Calculated properties

tetragonal CrRuO5 [P-421m, no. 113] / r²SCAN+rVV10 / site magnetic moment (max.): 1.87 μ_B / μ_0M_s: 0.30 T / modulus of the electron spin polarization P(E_F): 97 %
cubic Pd13Te3 [Fd-3m, no. 227] / r²SCAN / V/N: 16 A^3/atom; vs lab value: volume = 15.88 Å³/atom (diffraction)
Sr7Ta4V2O21 [R32], u: 4.1, j: 0.47, bands: r2scan, kelvin: 600 / r²SCAN+DMFT on the frontier bands at 600 K with U = 4.1 eV and J = 0.47 eV / single-axis instantaneous local moment (frontier-band DMFT): 1 μ_B
cubic La2Re2O7 [Fd-3m, no. 227], (110)-oriented surface / r²SCAN (remark: may be polar) / surface energy σ: 1.2 J/m²
orthorhombic MgP2 [Cmc21, no. 36] / r²SCAN / heat of formation: -0.4 eV per atom
orthorhombic BaTi3Ga5 [Pmm2, no. 25] / r²SCAN / magnetic moment per atom: 0.0 μ_B/atom
rhombohedral BiNbReO6 [R3, no. 146] / HSE06 / heat of formation: -1.8 eV per atom
monoclinic BaMg2In2N4 [C2/m, no. 12] / r²SCAN / heat of formation: -0.6 eV per atom
triclinic GeV2S7 [P-1, no. 2] / r²SCAN+rVV10 / heat of formation: -0.7 eV per atom
hexagonal Mg3InN3 [P63/mmc, no. 194] / r²SCAN / D_calc: 3.69 g/cm^3 / E_hull (compound itself excluded from the hull): 236 meV/atom / E_coh: 3.58 eV per atom / density of states at the Fermi level: 0.04 per eV per atom
monoclinic InGeO [P2/m, no. 10] / r²SCAN / V/N: 19 A^3/atom
Y3In2 [P4/mbm] / r²SCAN / heat of formation: -0.5 eV per atom